First-principles data

We ran r²SCAN on rhombohedral LaCoH6 (R-3m) and found that its electronic permittivity by r2SCAN is 6.50. When monoclinic Na2MnOsO6 (P21/c) is calculated with r²SCAN, the formation energy is -1.65 eV per atom. When monoclinic (CO2)(C3N3Cl3) (C2/m) is calculated with r2SCAN+D4, the volume is 17.8 Å³ per atom. We ran GGA-PBE on Chevrel-phase LaMo6S8 and found that its volume is 18.8 Å³ per atom. When cubic Na2NiCl6 (Fm-3m) is calculated with HSE06, the theoretical least direct gap is 1.37 eV. Experiment gives AgBiTe2 (rocksalt (B1), Fm-3m) a band gap of 0.3 eV. We ran HSE06 on orthorhombic AgBiTe2 (P212121) and found that its theoretical least direct gap is 1.03 eV. We ran GGA-PBE on Ca3In (Fm-3m) and found that its volume is 32.8 Å³ per atom. We ran r2SCAN+rVV10 on orthorhombic NaVF3 (Fddd) and found that its density is 3.38 g/cm³ and its cohesive energy is 4.74 eV/atom. When Rb2NaAlAs2 (Ibam) is calculated with GGA-PBE, the theoretical least direct gap is 1.12 eV. We ran r²SCAN on orthorhombic Cs2IrH5 (Fmm2) and found that its volume is 22.9 Å³ per atom. When monoclinic MgWO4 (C2) is calculated with GGA-PBE, the magnetic moment is 0.00 μB per atom. When monoclinic Rh2SiTe2 (C2/m) is calculated with r2SCAN+rVV10, the formation energy is -0.46 eV per atom. In experiments on NaInTe2 (I4/mcm), the volume is 31.53 Å³/atom (diffraction). When tetragonal NaInTe2 (I4/mcm) is calculated with r2SCANh, the volume is 31.7 Å³ per atom. When triclinic Ga2B3P5O20 (P1) is calculated with r²SCAN, the volume is 12.1 Å³ per atom. We ran diffusion Monte Carlo on cohesion (with LDA's fixed nodes) on cubic CdClF (P213) and found that its cohesive energy by diffusion Monte Carlo is 2.91 eV per atom. When hexagonal CsRbV2H6 (P-6m2) is calculated with r2SCAN+rVV10, the formation energy is -0.35 eV per atom. We ran r²SCAN on Ba(CN)2 (P42/nmc) and found that its magnetic moment is 0.00 μB per atom. We ran GGA-PBE on Ta2VRu3 (P2/m) and found that its lead of parallel spins over the best other order is 1 meV per magnetic atom. When RbLiMnO2 (Amm2) is calculated with r²SCAN, the formation energy is -1.78 eV per atom. When ScPt2 (Fd-3m) is calculated with r²SCAN, the volume is 17.4 Å³ per atom. We ran r²SCAN on Na5MnS4 (P-42m) and found that its largest atomic moment is 3.92 μB, its magnetisation is 0.20 T, its size of the spin polarisation at Fermi level is 100 % and its lead of parallel spins over the best other order is 35 meV per magnetic atom. We ran r²SCAN on LuMoF6 (P4/m) and found that its magnetisation μ0M in r2SCAN is 0.00 T. We ran r²SCAN on monoclinic Gd2Be2O5 (C2/c) and found that its density is 7.26 g/cm³, its energy above competing phases is 55 meV/atom and its cohesive energy is 6.65 eV/atom. When Lu6AgC2Bi (R-3m) is calculated with r²SCAN, the formation energy is -0.57 eV per atom.